Computed values

Crystal	Space group	System	experiment	Method	Remark	Calculated min. direct gap [eV]
Sr₂TiPbO₆	Amm2, #38	at a pressure of 3 GPa	-	HSEsol	-	3.006
MgSO4	Cmcm	-	-	r2SCAN meta-GGA	-	6.732
GeSi₃	P6̄m2, #187	(112̄0) in-plane biaxial strain of +1.5%	-	TASK	-	1.382
BaBeSe2	P3m1	-	-	HSE03	-	2.206
tetragonal lead(II) titanate	P4mm, #99	ε_[001] = -0.8%, uniaxial	-	PBE0	-	4.631
NaAlSiO₄	P6₃, #173	-	-	HSE06@PBE	-	5.929
AgBiTa2O7	P4/mmm	-	-	HSE06@PBE	-	3.623
β-gallium sesquioxide	-	ε_[010] = -1%, uniaxial	unstrained Ga2O3 (β, C2/m): smallest direct gap = 4.9 eV (ARPES)	HSE06@PBE	-	3.710
orthorhombic perovskite barium metatitanate	-	(001) in-plane biaxial strain of -2.4%	unstrained BaTiO3 (tetragonal, P4mm): smallest direct gap = 3.13 eV (single crystal, 298 K, from k^2 extrapolation, optical absorption edge)	HSE06 hybrid DFT	-	3.689
CaSrSn₂O₆	Fm3̄m, #225	-	-	HSE06@PBE	-	3.384
orthorhombic ferrous disulfide	-	-	-	DFT (PBEsol)	-	1.234
Si₃Ge₅	P4̄3m, #215	-	-	DFT-LDA	-	0.487
Cs2SnPbCl6	P4/mmm	+2% biaxial strain in the (001) plane, other dimensions held	-	HSE06 hybrid DFT	-	1.894
Sn₃V₂O₈	-	sheet	-	r²SCAN+rVV10	-	2.375
Al4Se3S	P3m1	-1% biaxial strain in the (0001) plane	-	HSE06 hybrid DFT	-	3.162
Sn₂ZrTiO₆	P4mm, #99	at a pressure of 8 GPa	-	HSE06 hybrid DFT	doubtful: the step to a band edge, which was taken from another method's bands, may not hold here	3.465
Al₂GaP₃	Cc, #9	-	-	AM05	-	1.859
Na₂H₃CO₄F	P2₁/m, #11	(010) in-plane biaxial strain of -1%	-	vdW-DF-cx	-	5.535
zirconium(IV) silicate	P3̄m1, #164	-	-	WC	-	4.262
CdZn3O4	Cm	-	CdZn3O4 (alloy, P63mc): band gap = 2.46 eV (film, near-band-edge luminescence)	DFT-LDA	-	0.231
SnMgSTe	R3m	-	-	HSE06@PBE	-	1.204
MgHgSe₂	P4̄m2, #115	with the lattice vectors of CdHgSe₂	-	PBE0	-	1.894
stannous iodide	-	sheet	-	HSE06 hybrid DFT	-	3.107
orthorhombic germanium(II) sulfide	-	ε_[001] = +2%, uniaxial	unstrained GeS (Pnma): smallest direct gap = 1.59 eV (single crystal, 295 K, photoreflectance)	GW (G₀W₀@PBE)	-	1.603